Q: What does r2SCAN meta-GGA give for TaPd6Al intermetallic [P4/mmm] (uniaxial strain ε = +1% along [001])?
A: The average lateral strain is -0.340 %.

Task: estimate the r2SCAN meta-GGA result for Cd2Ge3O8 [C2/m] (uniaxial strain ε = -2.4% along [100]) (remark: doubtful).
Answer: hole effective mass mh* harmonically averaged over directions 1.825 mₑ

In the lab, C4H10Cl2N10Zn (C2/c) at ambient pressure shows a volume of 11.06 Å³/atom (120 K, diffraction).
Q: What does r2SCAN+rVV10 give for C4H10Cl2N10Zn [C2/c] (at 8 GPa)?
A: The volume per atom is 8.5 Å^3/atom.

Task: estimate the GGA-PBEsol result for Sc2In3YP6 (scandium indium yttrium phosphide) [P3m1].
Answer: volume per atom 20.0 Å^3/atom

Task: estimate the HSE06 hybrid DFT result for Ba3Mg2Cu2As4 [P-3m1] (-1% uniaxial strain along [11-20]).
Answer: volume per atom 25.8 Å^3/atom

Q: What does GGA-PBEsol give for BaOCl [C2/m]?
A: The volume per atom is 36.9 Å^3/atom.

Task: estimate the LAK result for MgScRhPt intermetallic [P-42m] (remark: doubtful: it includes the strain energy of another functional's geometry).
Answer: total energy with respect to the F-43m-ordered phase -2.958 meV/atom

Q: What does r2SCAN meta-GGA give for HgCuAgGeTe4 [I-4] (uniaxial strain ε = -0.8% along [110])?
A: The lattice parameter c is 12.23 Å, the D_calc is 6.540 g/cm^3, the mean nearest-neighbor separation is 2.632 Å, the shortest Cu nearest-neighbour distance is 2.559 Å, the longest Cu bond length in the first coordination shell is 2.559 Å and the average lateral strain is 0.279 %.

Q: What does PET-OMAD-S (machine-learned potential) give for VMo5N3 (vanadium molybdenum nitride) [P3m1] (remark: without LO-TO splitting)?
A: The highest-frequency Γ mode without LO–TO splitting is 670 1/cm.

Q: What does HSE06 hybrid DFT give for Rb2CuRhF6 [Fm-3m]?
A: The E_f is -2.20 eV atom⁻¹.

Task: estimate the TM result for Mg4Bi2N (magnesium bismuth nitride) [I4/mmm].
Answer: calculated band gap Eg 0.00 eV

Task: estimate the GGA-PBEsol result for Lu [P63/mmc] (+1.5% uniaxial strain along [11-20]).
Answer: minimum optical phonon frequency ω_min at the Γ point (imaginary modes negative) 73.23 1/cm